## Mn3Si (Pm-3n)
HISS results
spin polarisation near the Fermi level: 30.42 %
largest atomic spin magnetic moment: 4.208 μ_B
measured: Mn3Si (Fm-3m): ordered moment 0.19 μB (single crystal, for Mn, single-crystal neutron diffraction)

## Mo₃Co₅ (P4/mmm, tetragonal)
MS-B86bl results
remark: not the ground state
spin polarisation near the Fermi level: -4.86 %
largest atomic spin magnetic moment: 1.589 μ_B

## LaCuSb2O7Cl (P4/mmm), at 12 GPa
PBEsol results
spin polarisation near the Fermi level: -17.53 %
largest atomic spin magnetic moment: 0.501 μ_B

## Pb₄Fe (P4/mcc, tetragonal)
rVV10 results
spin polarisation near the Fermi level: -22.33 %
largest atomic spin magnetic moment: 2.300 μ_B

## GaV₂S₄ (Fd3̄m, cubic)
r2SCAN results
remark: not the ground state
spin polarisation near the Fermi level: 95.94 %
stiffness matrix element C11: 74.82 GPa
stiffness matrix element C12: 109.4 GPa
stiffness matrix element C44: -1.45 GPa
largest atomic spin magnetic moment: 2.192 μ_B

## V5MoFe4 (P4/mmm)
PBEsol results
remark: doubtful
spin polarisation near the Fermi level: 47.56 %

## Ga₂Ni₄FeMn (P4/mmm, tetragonal), +3% axial strain along [001] at fixed cross-section
AM05 results
spin polarisation near the Fermi level: -51.83 %
largest atomic spin magnetic moment: 3.346 μ_B

## IrRbCsCl₄Br₂ (I4̄m2, tetragonal), (001)-plane biaxial strain: +2.4%
AM05 results
spin polarisation near the Fermi level: -62.21 %
largest atomic spin magnetic moment: 0.570 μ_B

## CrP₂Se₆ (R3, rhombohedral)
rev-vdW-DF2 results
remark: doubtful: the average over energy may be far from the value at the Fermi level itself, and can even change the other way
spin polarisation near the Fermi level: 90.56 %

## NiZn₂Ag₃Na₃O₆ (P31m, trigonal)
r2SCAN results
spin polarisation near the Fermi level: -46.98 %
largest atomic spin magnetic moment: 1.818 μ_B

## CrAs2Se6 (R3)
rev-vdW-DF2 results
remark: doubtful: the average over energy may be far from the value at the Fermi level itself, and can even change the other way
spin polarisation near the Fermi level: 70.91 %

## Co3Zn4 (R-3m)
HISS results
spin polarisation near the Fermi level: -22.37 %
largest atomic spin magnetic moment: 2.011 μ_B

## MnAgS₂ (P6₃/mmc, hexagonal), at the lattice parameters of AgNiS₂
v2-sregTM results
spin polarisation near the Fermi level: -83.65 %
largest atomic spin magnetic moment: 1.995 μ_B

## RuCo2NiIrAl5 (Amm2)
HSE06 results
spin polarisation near the Fermi level: 13.75 %
largest atomic spin magnetic moment: 1.220 μ_B

## TaFeLaBaO₆ (I4̄, tetragonal), -2.4% uniaxial strain parallel to [100]
r2SCAN results
spin polarisation near the Fermi level: -100 %

## GdLa₆Se₈ (Fm3̄m, cubic), (001)-plane biaxial strain: -1.2%
PBEsol results
remark: doubtful
spin polarisation near the Fermi level: -39.04 %

## Rh₃Co₈ (C2/m, monoclinic)
PBEsol results
spin polarisation near the Fermi level: -25.29 %
largest atomic spin magnetic moment: 1.678 μ_B

## Co₃PO₇ (R3m, rhombohedral)
PBEsol results
remark: not the ground state
spin polarisation near the Fermi level: -3.45 %
largest atomic spin magnetic moment: 0.506 μ_B

## MnPd3 (P63/mmc)
PBEsol results
remark: doubtful
spin polarisation near the Fermi level: -7.20 %

## La2Ni3MnSi4 (P-4m2), on the lattice of La2Ni3MnGe4
AM05 results
remark: doubtful
spin polarisation near the Fermi level: 15.55 %

## C15 PuNi2 (Fd-3m)
PBEsol results
spin polarisation near the Fermi level: 83.07 %
largest atomic spin magnetic moment: 4.570 μ_B

## Co₃Nb (I4/mmm, tetragonal)
PBEsol results
remark: doubtful
spin polarisation near the Fermi level: -27.26 %

## InNi₃Ag (P1̄, triclinic)
r2SCAN results
spin polarisation near the Fermi level: -37.59 %
largest atomic spin magnetic moment: 0.490 μ_B

## Eu₄Sb₂O (I4/mmm, tetragonal), +2.4% biaxial (001) strain at constant perpendicular cell length
PBEsol results
spin polarisation near the Fermi level: 98.61 %
largest atomic spin magnetic moment: 6.643 μ_B
strain energy Es: 11.41 meV per atom
avg. in-plane stress (+ = tension): 2.871 GPa